Simulation summary

1. ordered W0.4Mo0.6S2 (space group Cm), sheet, 2-layer stack: r²SCAN+rVV10 (remark: doubtful) electron affinity χ 4.3 eV
2. (110) HfNbN2 surface (space group Pbcm), 8.0 Å thick layer: DFT (r2SCAN) DOS within ~0.2 eV of E_F 0.458 states/eV per atom
3. ordered Cd0.375Hg0.375Zn0.25Se (space group Cmm2), neutral zinc vacancy defect (Vac_Zn) (site 1 of 2), cell size N_atoms = 32: DFT (r2SCAN) average outward breathing displacement of the defect's nearest neighbours -0.134 Å, largest displacement of a host atom 0.305 Å
4. Zr4InGe (space group P4/mcc), neutral zirconium vacancy defect (Vac_Zr), cell size N_atoms = 24: DFT (r2SCAN) DOS within ~0.4 eV of E_F 0.814 states/eV per atom
5. SrPdTe (space group P63/mmc), neutral palladium vacancy defect (Vac_Pd), cell size N_atoms = 24: HISS calculated largest E_g near the Fermi energy 1.077 eV, calculated energy gap between occupied and unoccupied states 1.077 eV
6. KBiS2 (space group P-3m1): sX-LDA calculated smallest direct gap 2.073 eV [experimental value: KBiS2 (alloy, Fm-3m): band gap = 1.23 eV (diffuse reflectance)]
7. Nb6Si5 (space group C2/c), neutral niobium vacancy defect (Vac_Nb) (5-fold site), cell size N_atoms = 44: hybrid DFT (HSE06) DOS within ~0.4 eV of E_F 0.406 states/eV per atom
8. (11-20) TaTi2O6 surface (space group P-31m), 9.9 Å thick layer: hybrid DFT (HSE06) calculated energy band gap 1.2 eV
9. Hf2AgCu (space group P4mm): DFT-PBEsol (remark: without LO-TO splitting) maximum zone-center phonon frequency (no LO-TO splitting) 173 cm-1
10. β-Si3N4, substitutional chromium impurity at the silicon site (Cr_Si), 1 of 12 replaced: BEEF-vdW total spin moment m_s of the cell 2 Bohr magnetons, maximum local spin moment 1.823 Bohr magnetons
11. BaIrGe (space group P213), substitutional cesium impurity at the barium site (Cs_Ba), 1 of 8 replaced: DFT (r2SCAN) a-axis lattice constant 6.776 Å, doped-site bond distance d_avg, averaged over the 11 nearest neighbours 3.606 Å, per-atom volume change ΔV/V_0 0.774 %
12. zinc-blende CdS: DD-RSH-CAM calculated largest E_g near the Fermi energy 2.437 eV, calculated energy gap between occupied and unoccupied states 2.437 eV [experimental value: band gap = 2.4 eV (zincblende, 300 K, direct)]
13. Y5Si3 (space group Fmmm), Al substituting for Si (10-fold site), 1 in 12: DFT (r2SCAN) DOS within ~0.4 eV of E_F 0.960 states/eV per atom
14. V6RuPd (space group Pm-3): DFT (r2SCAN) DOS within ~0.4 eV of E_F 0.889 states/eV per atom
15. BaAl2Sn2 (space group P4/nmm): DFT-PBEsol DOS within ~0.4 eV of E_F 0.369 states/eV per atom
16. Nb4Mo3Cr (space group P4/mmm): DFT-PBEsol wavenumber of the lowest-lying optical phonon at the Brillouin zone centre (negative if imaginary) 59.79 cm-1
17. RuRhCo2Ni (space group Cm): DFT-PBEsol DOS within ~0.4 eV of E_F 1.451 states/eV per atom, spin polarization ratio near the Fermi energy -12.70 %, maximum local spin moment 1.165 Bohr magnetons, energy relative to the composition-weighted average of RuRhCo3 and RuRhNi3 in their Cm forms 9.103 meV/atom
18. Ba3Ru2NiO9 (space group P-3m1): DFT (r2SCAN) (remark: not the ground state) a-axis lattice constant 5.679 Å, cell length c 6.960 Å
19. Rb2CaZn2Se2S2 (space group Cm): hybrid DFT (HSE06) density 3.835 g cm⁻³, average distance from each atom to its closest neighbor 2.669 Å, a-axis lattice constant 15.75 Å, cell length b 4.098 Å, cell length c 8.019 Å, angle between the a and c axes of the conventional cell 109.4 deg
20. Sr2Zr3O8 (space group C2/m): DFT-PBEsol volume per atom 15 Å³/atom
21. W2IrPt (space group P4/mmm), neutral platinum vacancy defect (Vac_Pt), 36 atoms per supercell, pure elements as reference: DFT (r2SCAN) formation energy 3.1 eV
22. RbSrCl3 (space group Pnma): HISS calculated energy band gap 7.4 eV
23. (100) La2Ir2Ni surface (space group Immm), 8.5 Å thick layer: hybrid DFT (HSE06) WF 2.5 eV
24. Ni2AuGa (space group P4/mmm): r²SCAN+rVV10 DOS within ~0.4 eV of E_F 0.641 states/eV per atom